DFT results

crystal & space group & system & functional & cell volume per atom [Å³/atom] & measured \\
\hline
ScRhZn$_2$Cd$_2$ & Imm2, #44 & - & HSE06 hybrid DFT & 17.0 & - \\
YAg$_2$In & I4/mmm, #139 & - & r2SCAN meta-GGA & 21.0 & YAg2In (Fm-3m): volume = 20.66 Å³/atom (diffraction) \\
K2Li2ThS4 & C2/m & - & optB86b-vdW & 23.9 & - \\
CuAu-ordered CuGaS$_2$ & - & - & PET-OMAD-S+D3(BJ) (machine-learned potential) & 17.7 & CuGaS2 (I-42d): volume = 18.75 Å³/atom (diffraction) \\
Ga$_2$AlAs$_3$ & I-4m2, #119 & +1% equibiaxial strain in (001) & GFN1-xTB (tight binding) & 23.4 & - \\
Ba$_2$GeO$_4$ & I4/mmm, #139 & +1% [001] uniaxial strain & rigid-ion Morse (force field) & 14.7 & - \\
Pb3MgPtTe5 & R3m & - & BEEF-vdW & 31.3 & - \\
CaAlAs & I4/mmm, #139 & - & optB86b-vdW & 21.5 & - \\
VTe$_2$ & P-3m1, #164 & - & rVV10 & 26.6 & VTe2 (C2/m): volume = 24.47 Å³/atom (diffraction) \\
EuMg$_2$Au & Cmcm, #63 & - & r2SCAN meta-GGA & 24.7 & - \\
ordered Cd$_{0.5}$Zn$_{0.5}$In$_2$O$_4$ & R3m, #160 & -0.8% equibiaxial strain in (0001) & r2SCAN meta-GGA & 13.2 & - \\
AlPt & P4/mmm, #123 & - & GGA-PBEsol & 14.3 & - \\